First-principles data

compound; symmetry; method; remark; result; measured
Ca3WO6; P2_1/c; HSE06; -; cell volume per atom 13 Å^3/atom; volume 12.91 Å³/atom (diffraction)
TiPdSi; Pnma; HSEsol; -; computed bandgap energy 0.0 eV; -
Pb2HgS2Br2; C2/m; LDA; doubtful: it relaxed to a cell whose proportions differ from the given one's by over 8%; compression modulus 38 GPa; -
fluorite-type SnO2; Fm-3m; LDA; -; computed minimum vertical band gap 1.623 eV; SnO2 (P42/mnm): band gap 3.5 eV (approximate)
TaB; Pnma; MS-B86bl; -; computed bandgap energy 0.0 eV; TaB (Cmcm): band gap 0 eV (a metal, no gap)
CdSnCl6; R-3; PBEsol; -; cell volume per atom 24 Å^3/atom; -
LaPb2; Cmmm; SevenNet-l3i5 (machine-learned potential); doubtful: it relaxed to a cell whose proportions differ from the given one's by over 8%; E_form -0.5 eV/atom; LaPb2 (phase not stated): formation enthalpy -180.8 kJ/mol (direct isoperibol calorimetry)
MnPt2Al; Cmmm; PET-OMat-S (machine-learned potential); not the ground state; E_form -0.7 eV/atom; -
MnPdPtO6; P312; HSE06; -; magnetic moment 0.3 μB per atom; -
CsVAs2S7; C2; PBEsol; -; "average DOS within approximately ±0.4 eV of the Fermi level 0.329 states/eV per atom; electron spin polarization in an energy window around EF 43.81 %; maximum local spin moment 1.356 μ_B"; -
Ca2YO3; P-3m1; PBEsol; without LO-TO splitting; highest phonon wavenumber at q = 0 (without LO–TO splitting) 442 cm⁻¹; -
VRu3; Pm-3m; TPSS; -; cell volume per atom 13 Å^3/atom; -